Calculated properties

Co2O(AsO4) (space group I41/amd) / DFT-r2SCAN / formation energy: -1.2 eV per atom
Zn15Sn16BSb32 (space group P-4) / DFT-PBEsol / formation energy: 0.0 eV per atom
LiAlCl4 (space group P-42c) / DFT-r2SCAN / shear modulus: 4 GPa / Young's modulus: 12 GPa
rhombohedral Y2Fe17 (space group R-3m) / DFT-r2SCAN / theoretical band gap: 0.0 eV
MgSn2B2O8 (space group P-1) / r2SCAN+rVV10 / volume: 11 Å³ per atom
Mg4TiN4 (space group Cmcm) / DD-r2SCANH / theoretical band gap: 3.8 eV
Heusler Ni2MnGe / DFT-r2SCAN / elongation of the equilibrium shape: 1 / flatness of the equilibrium shape: 1 / mean surface energy of the equilibrium shape: 1.392 J/m² / formation energy of a 5 nm particle: -0.150 eV per atom
LiUNbO6 (space group P21/c) / DFT-r2SCAN / volume: 14 Å³ per atom
NaAuTe (space group P63/mmc) / DFT-r2SCAN / volume: 27 Å³ per atom [lab value: volume 25.54 Å³/atom (diffraction)]
CaCuGe2O6 (space group C2/c) / DFT-r2SCAN / density: 4.79 g/cm³ / energy above competing phases: 49 meV/atom / cohesive energy: 5.01 eV/atom
baddeleyite-type NbON (space group P21/c) / DFT-r2SCAN / formation energy: -2.0 eV per atom
Na3Sr9Ag2 (space group P-3m1) / DFT-r2SCAN / shear modulus: 7 GPa / Young's modulus: 17 GPa
Pd5PbP(112) slab (space group P4/mmm) / DFT-r2SCAN / work function: 4.6 eV
ErNb2Fe9(11-26) slab (space group R-3m) / DFT-r2SCAN / work function: 4.1 eV
Ge3Te2Se(10-13) slab (space group P-3m1) / r2SCAN+rVV10 (remark: perhaps lowered by a distortion) / surface energy: 0.3 J/m²
BaPd2Ga(100) slab (space group Pmmn) / DFT-r2SCAN / adsorption energy of H by r2SCAN: -0.66 eV / adsorption energy of CO by r2SCAN: -1.53 eV / adsorption energy of H less that of CO by r2SCAN: 0.87 eV